DFT results

When ClRb [#194] is calculated with PBEsol, the ΔH_f is -1.96 eV per atom. As measured, ClRb (rock-salt, Fm-3m) has a formation enthalpy of -430.4 kJ/mol (298 K). We ran LDA (VWN) on Si7C [P-4m2] (-2.4% biaxial strain in the (110) plane) and found that its calculated bandgap is 0.00 eV. When Cd2F6Sr [#162] is calculated with SOGGA, the cell volume per atom is 16.6 Å3/atom. We ran HSE03 on MgCd3S3Se [P3m1] (at 1 GPa) (remark: without LO-TO splitting) and found that its top zone-centre optical mode is 328 1/cm. We ran OFR2 on AlN [#136] (at p = 3 GPa) and found that its cell volume per atom is 10.7 Å3/atom. In the lab, AlN (P63mc) at ambient pressure shows a volume of 10.43 Å³/atom (diffraction). When HgSb2S4 [C2/m] is calculated with PBEsol, the incompressibility is 29 GPa. When Al2CuIr [#187] (keeping the NiCuAl2 lattice) is calculated with r2SCAN+rVV10, the ρ × λ parallel to the c axis is 6.719 10⁻¹⁶ Ω m². When LaPt2Si [#166] is calculated with PET-OMAD-S (machine-learned potential), the cell volume per atom is 20.0 Å3/atom. We ran PBEsol on Au3Ta [#123] and found that its incompressibility is 191 GPa. When Ga2V2Y [#139] (at p = 5 GPa) is calculated with r2SCAN (remark: without LO-TO splitting), the top zone-centre optical mode is 291 1/cm. When Ag2BaGeSSe3 [#1] (-2% uniaxial strain parallel to [100]) is calculated with GW (G₀W₀@r2SCAN), the calculated bandgap is 1.28 eV. When HSe2Ta [#8] is calculated with DD-r2SCANH, the calculated bandgap is 2.50 eV. When geikielite (MgO3Ti) [#148] (-3.6% uniaxial strain parallel to [1-100]) is calculated with DD-PBE0, the calculated bandgap is 5.67 eV. Measurements on unstrained MgO3Ti (geikielite, R-3) find a band gap of 3.7 eV. When Ag2Cl6PbSn [#146] is calculated with LDA (VWN) (remark: doubtful), the direction-averaged hole mass m_h (harmonic mean) is 1.532 mₑ. When CdBe2S2Se [C222] is calculated with LDA (remark: doubtful), the direction-averaged hole mass m_h (harmonic mean) is 0.451 mₑ. We ran LDA on AlPdTe4 [#2] and found that its density of states within about 0.4 eV of the Fermi energy is 0.465 states/eV per atom.